Formula, Space group, System, Theory, Remark, Calculated band gap [eV], measured
monoclinic LiAuP₂ (010) surface, C2/m, film thickness 4.8 Å, PBEsol, -, 1.00, -
cubic SrIrSi (001) surface, P2₁3, film thickness 6.4 Å, r2SCAN, -, 0.00, -
Ca3Mg2Ag, P4/mmm, "(110) surface, 10.5 Å film", HSE06, -, 0.00, -
monoclinic Sn₂S₃Te, C2/m, "free-standing 2D crystal, 1L nanosheet", HSE06+D3, -, 1.33, -
monoclinic BaCuBiSe₃ (010) surface, P2₁/m, film thickness 6.2 Å, HSE06, -, 1.52, -
cubic YB₆, Pm3̄m, -, HSE06, -, 0.00, -
HoFe3B2, P6/mmm, -, PBEsol, -, 0.00, -
orthorhombic YLuAu₆, Pmm2, -, HSE06, -, 0.00, -
cubic Sc₂RuCo (110) surface, Fm3̄m, film thickness 8.8 Å, HSE06, -, 0.00, -
hexagonal SnZnS₂, P6₃mc, "free-standing 2D crystal, 1L nanosheet", HSE06, -, 1.50, -
rhombohedral InSbO₃ (112̄0) surface, R3m, film thickness 11.9 Å, HSE12s, "doubtful: the cells may differ in a second way, such as a distortion that only some of them made, so their differences needn't come from the stated change", 4.21, -
CaMoO4, P2/c, -, PBEsol, -, 2.85, "CaMoO4 (I41/a): band gap = 4.76 eV (single crystal, optical absorption edge)"
CuZn2Al, -, "(100) film, about 9 Å thick (on the ordered crystal's own axes), with Au for the outermost Al", r2SCAN, -, 0.00, -
tetragonal UCuBi₂ (100) surface, P4/nmm, film thickness 9.0 Å, HISS, not the ground state, 0.00, -
PdNi, -, "(001) slab, t_film ≈ 9 Å, surface ∥ parent {311}_cubic, outermost Pd → Pt", PBEsol, -, 0.00, -
CsAuC2, P4/mmm, "(110) surface, 13.4 Å film", HSEsol, -, 2.69, -
Cu4CdHgSn2Te8, Amm2, -, PBEsol, -, 0.00, -
Ti2Nb3Ru5, -, "(100) film, about 13 Å thick ({211} on the underlying cubic axes)", PBEsol, -, 0.00, -
tetragonal CsNiC₂N₂Br, I4/mmm, -, LDA, -, 0.37, -
orthorhombic WVO₄ (010) surface, Pbcn, film thickness 5.5 Å, PBEsol+DMFT, not the ground state, 1.98, -
orthorhombic SnSi₃Ge₄C₈, Fmm2, -, N12-SX, -, 2.41, -
Zr5AgIn4, P4/mmm, "(110) surface, 8.8 Å film", r2SCAN, -, 0.00, -
orthorhombic AuInSe₂, Fmm2, -, r2SCAN, -, 1.85, -
monoclinic AuSn₄Sb₂ (100) surface, C2/m, film thickness 11.9 Å, vdW-DF, -, 0.00, -
tetragonal FeIr₂Ni, I4̄m2, -, LDA, -, 0.00, -
YCo2Ga2, P4/nmm, "(100) surface, 4.0 Å film", PBEsol, -, 0.00, -
tetragonal LaRhAsF (100) surface, P4/nmm, film thickness 12.0 Å, HISS, -, 0.00, -
orthorhombic SnGeTe₂ (100) surface, Fdd2, film thickness 10.8 Å, HISS+SOC, -, 0.46, -
tetragonal Ti₄Zr₂Co₅Rh, I4/mmm, -, HSE06, -, 0.00, -
trigonal Zr₈NO₂ (101̄0) surface, P3̄m1, film thickness 5.8 Å, r2SCAN+D3(BJ), -, 0.00, -
MgMnP, P4/nmm, "(100) surface, 5.6 Å film", r2SCAN, -, 0.00, -
Cs4RuO4, C2/m, "(010) surface, 13.2 Å film", HSE06, -, 1.68, -